Crystal	Symmetry	System	Method	Remark	Result	measured
VRu2NbO8	Pm	on the lattice of VTa2NbO8	r²SCAN	-	calculated band gap 0.0 eV	-
cubic BaSrZr2O6	Fm-3m	-	PBEsol	-	bulk modulus 164 GPa	-
brookite TiO2	-	-	GFN1-xTB (tight binding)	-	volume 10 Å³ per atom	volume 10.72 Å³/atom (diffraction)
tetragonal Ag3AuCl4	I4/mmm	-	GFN1-xTB (tight binding)	doubtful: it relaxed to a cell whose proportions differ from the given one's by over 8%	elastic constant C33 92.70 GPa; elastic constant C44 2.63 GPa; Poisson's ratio (Hill average) 0.448; longitudinal speed of sound in a polycrystal 3.438 km/s; transverse speed of sound in a polycrystal 1.051 km/s; elastic Debye temperature 127.7 K	-
monoclinic VPtSe2Te2	Pm	-	PBE+D3(BJ)	doubtful	density of states within about 0.2 eV of the Fermi level 0.342 states/eV per atom; spin polarisation near the Fermi level 49.38 %	-
orthorhombic Ni5Al3	Cmmm	-	PBEsol	-	lattice constant a 6.581 Å; lattice constant b 7.389 Å; lattice constant c 3.722 Å; density 6.870 g/cm³; mean distance to the nearest neighbour 2.427 Å; shortest distance from Ni to its first shell of neighbours 2.374 Å	density 6.7 g/cm³
BaCaSn2O6	P4/mmm	-	PBEsol	-	volume 13 Å³ per atom	-
trigonal W2MoS6	P3m1	-	r2SCAN+D3(BJ)	without LO-TO splitting	highest zone-center phonon 475 cm⁻¹	-
rhombohedral MgPt	R-3m	-	PBEsol	-	formation energy -0.5 eV per atom	MgPt (P213): formation enthalpy -157 kJ/mol (give or take 0.022, at 298 K, by solution calorimetry)
PtPdSe2S2	-	nanosheet, uniaxial Δa/a_0 = +1%, with a the shortest lattice vector	HSE06@PBE	doubtful	electron affinity 4.3 eV	-
trigonal Cs4BiTaF12	P-3m1	-3% [1-100] uniaxial strain, lateral dimensions fixed	PBE	-	energy relative to the unstrained cell 2.591 meV/atom; uniaxial stress, positive in tension -0.772 GPa	-
orthorhombic Mg2CrMoO8	Amm2	[100] axis strained uniaxially by -1.5%	PET-OMat-S (machine-learned potential)	-	energy relative to the unstrained cell 0.705 meV/atom; uniaxial stress, positive in tension -1.157 GPa	-